ZrCu2Cd (Fm-3m, No. 225), at the lattice parameters of ZrCu2Ga | GGA-PBEsol | density of states within about 0.2 eV of the Fermi level 0.324 states/eV per atom | mean Fermi velocity 5.757 10⁵ m/s
HfTi2Rh2NiAl3 (Amm2) | MACE-MPA-0 (machine-learned potential) (remark: without LO-TO splitting) | top optical phonon 318 cm⁻¹
V2Mo (Fmmm) | SOGGA | density of states within about 0.2 eV of the Fermi level 1.111 states/eV per atom | mean Fermi velocity 4.440 10⁵ m/s
Cs2CdSnCl6 (Fm-3m, No. 225) | GGA-PBEsol | volume 30.8 Å³ per atom
ordered Cs0.75K0.25HO (P1, No. 1) | r²SCAN | density 3.971 g/cm³ | mean distance to the nearest neighbour 1.592 Å | lattice constant a 5.999 Å | lattice constant b 6.161 Å | lattice constant c 6.174 Å | mean distance from K to its 9 nearest neighbours 2.912 Å
LiIn2SbTe2 (I-4m2), +1.5% biaxial strain in the (110) plane | GGA-PBEsol | volume 33.5 Å³ per atom
MgY3O (Pm-3m, No. 221), at the lattice parameters of MgSc3O | MACE-MPA-0 (machine-learned potential) (remark: without LO-TO splitting) | top optical phonon 526 cm⁻¹
RbCrF6 (R-3, No. 148) | optPBE-vdW (remark: without LO-TO splitting) | top optical phonon 634 cm⁻¹
Hf2Sn3S10 (P-3m1, No. 164) | rVV10 (remark: without LO-TO splitting) | top optical phonon 337 cm⁻¹
La2SnSe4 (C2/m, No. 12) | GGA-PBEsol (remark: without LO-TO splitting) | top optical phonon 173 cm⁻¹
Ti2Ir2BiSb (P-4m2, No. 115) | HSE06 | lowest optical phonon at the zone centre (negative if imaginary) 81.65 cm⁻¹
FeRh2In (P4/mmm, No. 123), at 12 GPa | HSE06 | volume 14.2 Å³ per atom
VGeSb (I4mm) | GGA-PBEsol | volume 16.8 Å³ per atom
HfRu4Pt (F-43m) | SevenNet-l3i5 (machine-learned potential) | energy of formation -0.19 eV per atom
SrMgO2 (P3121, No. 152), at the lattice parameters of BaMgO2 | DSH | calculated band gap 6.08 eV
TaNb6Pd (I4/mmm) | GGA-PBEsol | volume 17.2 Å³ per atom
PdAu (R-3m) | GGA-PBEsol | volume 15.8 Å³ per atom
ordered Si0.75Ge0.25O2 (Pmmm, No. 47) | r²SCAN | lowest optical phonon at the zone centre (negative if imaginary) 203.2 cm⁻¹
Sr4LaZn (P4/mmm, No. 123) | vdW-DF2 | volume 43.9 Å³ per atom
GaOF (R3m, No. 160), at 6 GPa | HSE06+D3 | volume 10.5 Å³ per atom
LiCaAs (P63/mmc, No. 194) | HSE06 | calculated band gap 1.74 eV
TiNbZn2 (P4/mmm, No. 123) | SCAN (remark: doubtful: it includes the strain energy of another functional's geometry) | energy of formation -0.23 eV per atom
ordered AgBr0.2I0.8 (I4/mmm, No. 139), +2% (110) biaxial strain, out-of-plane dimension fixed | GFN1-xTB (tight binding) | energy relative to the unstrained cell 8.895 meV/atom | mean in-plane stress, positive in tension 2.370 GPa
hexagonal Ni3Sn | r²SCAN | resistivity from phonons at 300 K (in the basal plane) 17.21 μΩ cm | resistivity from phonons at 300 K (along c) 7.023 μΩ cm | electron-phonon coupling constant λ 0.161 | electrons' mean free path at 300 K 12.26 nm [measured: resistivity 6.5 μΩ cm (single crystal, 300 K, resistivity with current along c)]
Mg6SO3Se2 (P1, No. 1), (100) plane strained biaxially by +2% | GGA-PBEsol | volume 17.6 Å³ per atom
TiTa7 (P4/mmm), on the lattice of TiMo7 | vdW-DF3-opt1 | density of states within about 0.2 eV of the Fermi level 1.372 states/eV per atom
Rb2ZrClBr5 (I4mm, No. 107) | r²SCAN (remark: doubtful) | mean electron mass 1.64 electron masses
Ti2Zn (P63/mmc, No. 194), at the lattice parameters of Ti2Al | HISS (remark: doubtful: the cells may be in different spin or electronic states, so their differences needn't come from the stated change) | density of states within about 0.2 eV of the Fermi level 0.264 states/eV per atom
HfSnO4 (P-421m, No. 113), 2/2 superlattice | r²SCAN | density 8.126 g/cm³ | mean distance to the nearest neighbour 2.065 Å | lattice constant a 4.792 Å | lattice constant c 6.427 Å | mean distance from Sn to its 6 nearest neighbours 2.074 Å | mean distance from Hf to its 6 nearest neighbours 2.079 Å
MgAgAl (Cmcm, No. 63) | LDA (remark: doubtful: it includes the strain energy of another functional's geometry) | energy of formation -0.15 eV per atom
Mg2LaYNi4Ga4 (C2/m, No. 12) | PET-OMat-S (machine-learned potential) | bulk modulus 85 GPa
MgTi2W (P4/mmm, No. 123) | GGA-PBEsol (remark: without LO-TO splitting) | top optical phonon 290 cm⁻¹